Nb2GaSb3 in P-4m2 by PBEsol => formation energy -0.32 eV per atom
Pt5Ag3 in Cmmm by r²SCAN (remark: without LO-TO splitting) => maximum zone-center phonon frequency (no LO-TO splitting) 198 cm^-1
SnSi3 in P-4m2 by r²SCAN => lattice parameter along the a axis 4.033 Å, unit-cell parameter c 5.751 Å, crystallographic density D_x 3.603 g cm⁻³, nearest-neighbor distance averaged over all atoms 2.438 Å, smallest first-neighbour distance of silicon 2.397 Å, distance from Si to its farthest first-shell neighbor 2.561 Å
Ta3W2Mo in P3m1 by PBEsol => lowest zone-centre optic mode frequency (negative when imaginary) 136.8 cm^-1, phonon-limited in-plane resistivity ρ_ab at 300 K 6.576 μΩ·cm, e-ph resistivity at 300 K (I ∥ c) 7.514 μΩ·cm, electron-phonon coupling strength λ 0.359, mean free path l_e of conduction electrons at 300 K 11.68 nm
Ba2PbSnSe3S in Pm by HSE06 => average electron effective mass 0.32 m₀
CrB-type TaB, +1.5% shear strain between [100] and [010] by HSE03 => lowest zone-centre optic mode frequency (negative when imaginary) 166.2 cm^-1
GeSiN2O in Cm, +0.5% biaxial strain in the (001) plane by HSE06 => calculated E_g^dir 5.523 eV
D019 WCo3, -2% uniaxial strain along [0001] by HSE06 => DOS near E_F (about ±0.2 eV) 0.265 states/eV per atom, electron spin polarization in an energy window around E_F -13.98 %, largest local magnetic moment (spin contribution) 1.152 μB
Ag2HgSnS4 in I-42m by HSE06 => calculated E_g 1.01 eV [observed: Ag2HgSnS4 (wurtzite-stannite, Pmn21): band gap = 1.32 eV]
Cu3Au-type TaIr3 by r²SCAN => mean atomic volume 14.8 Å³/atom [observed: volume = 14.67 Å³/atom (diffraction)]
CsK2BiF6 in R3, at 1.5 GPa by r2SCAN+D3(BJ) => average high-frequency dielectric constant 2.235, polarization-averaged long-wavelength refractive index 1.495, linear birefringence (e-ray index minus o-ray index) -0.024
Ga2MoWO8F2 in P-4m2 by HSE06 => mean atomic volume 13.2 Å³/atom
Pd8SnGe in C2/m by PBEsol => DOS near E_F (about ±0.2 eV) 0.464 states/eV per atom
CaCdAl8O14 in C2, +1.5% uniaxial strain along [010], other dimensions held by r²SCAN => nearest-neighbor distance averaged over all atoms 1.801 Å, smallest first-neighbour distance of oxygen 1.735 Å, distance from O to its farthest first-shell neighbor 1.807 Å
Y2LiSb4 in P-4m2 by optPBE-vdW => DOS near E_F (about ±0.2 eV) 0.396 states/eV per atom
Cd2Mg2S3Se in Pmm2 by PET-MAD-S 1.6 (machine-learned potential) (remark: without LO-TO splitting) => maximum zone-center phonon frequency (no LO-TO splitting) 374 cm^-1